Crystal & Space group & experimental value & Theory & Remark & Result \\
\hline
ScTi4N4 & I4/m & - & r²SCAN & - & shear modulus G 153 GPa; Young's modulus 375 GPa \\
Ag2FeSnS4 & I-4 & Ag2FeSnS4 (I-42m): volume = 22.57 Å³/atom (diffraction) & r²SCAN & - & cell volume per atom 23 Å³/atom \\
F6 Ni1 Pd1 & R-3, rhombohedral & - & Boltzmann equation in r²SCAN+U & without scattering by spins & ratio of the largest to the smallest principal lattice thermal conductivity at 300 K in r2SCAN with a Hubbard U correction 1.42; lattice thermal conductivity along the least conductive direction at 300 K (r2SCAN+U) 11.11 W m⁻¹ K⁻¹; average lattice thermal conductivity at 300 K from the Boltzmann transport equation with r2SCAN+U 12.68 W m⁻¹ K⁻¹ \\
tetragonal thallium indium telluride & I4/mcm, tetragonal & - & r²SCAN+rVV10 & - & magnetization M 0.0 μ_B/atom \\
L12 FePd3 (221) & - & - & r²SCAN & - & surface energy σ 1.8 J m⁻² \\
Pd5CdP & P4/mmm & - & r²SCAN & - & transport spin polarisation P_t (negative for minority spin) 0.00 %; minimum plasma frequency over all directions 4.42 eV; maximum directional plasma frequency ω_p,max 4.78 eV; resistivity–MFP product 16.0 10⁻¹⁶ Ω m²; ρλ along the best axis 13.1 10⁻¹⁶ Ω m²; resistivity–mean free path product along the least favorable axis 17.9 10⁻¹⁶ Ω m² \\
Ir1 Mn1 Si1 & Pnma, orthorhombic & - & r²SCAN & - & noncollinear stabilization energy relative to the most stable collinear configuration 0.0 meV per magnetic atom; frozen-geometry noncollinear (NCL) energy gain 2.7 meV per magnetic atom; noncoplanar stabilization energy relative to the most stable coplanar or collinear spin configuration 0.0 meV per magnetic atom; E(trial's own order) − E(lowest order found, collinear or not) 0.0 meV per magnetic atom; net magnetic moment per magnetic atom with unconstrained spin directions 0.00 Bohr magnetons; magnetisation with non-collinear order allowed 0.00 T \\
Cu2 In2 Mg1 S5 & Cm, monoclinic & - & r²SCAN & - & ε_elec from r2SCAN 7.29 \\
Mg3MoO6 & R-3 & - & DD-r²SCANH with spin-orbit coupling & - & theoretical band-gap energy 4.7 eV \\
As4 Ga4 S1 Zn1 & R3m, rhombohedral & - & r²SCAN & - & theoretical smallest direct gap 1.00 eV \\
Er2 S6 Sc3 & C2/m, monoclinic & - & r²SCAN & 4f moments left out & magnetization M 0.0 μ_B/atom \\
kesterite Cu2ZnSnSe4 & I-4 & - & r²SCAN+rVV10 & - & shear modulus G 26 GPa; Young's modulus 70 GPa \\